| Formula | Space group | System | Functional | Result | expt. |
|---|---|---|---|---|---|
| CdHgS₂(1 0 0) surface | Pna2₁, No. 33 | 10.8-Å-thick slab | DFT (r2SCAN) | theoretical direct band gap 1.300 eV | - |
| Cs₂In₂As₂O(0 1 0) surface | C2/m, No. 12 | 6.5-Å-thick slab | HSEsol | theoretical direct band gap 1.495 eV | - |
| Cd₄HgS₂Se₃ | R3m, No. 160 | - | hybrid DFT (HSE06) | theoretical direct band gap 0.980 eV | - |
| AgVF6 | C2/m | - | HSEsol+SOC | theoretical direct band gap 2.067 eV | - |
| Cs₂PbF₂Cl₂ | I4/mmm, No. 139 | - | DFT (PBEsol) | theoretical direct band gap 3.174 eV | - |
| WSSe | Pm | - | HISS | theoretical direct band gap 2.079 eV; hole effective mass (harmonic mean over directions) 0.651 m_0 | WSSe (alloy, P63/mmc): optical gap 1.77 eV (1 layer, micro-photoluminescence peak) |
| Nb₃TeCl₇ | P3̄m1, No. 164 | free-standing 2D crystal, 2 ML | HSE06+D3(BJ) | theoretical direct band gap 1.611 eV; hole effective mass (harmonic mean over directions) 2.812 m_0 | - |
| Al₄P₂AsSb(112̄0) surface | P3m1, No. 156 | 10.0-Å-thick slab | BEEF-vdW | theoretical direct band gap 1.322 eV | - |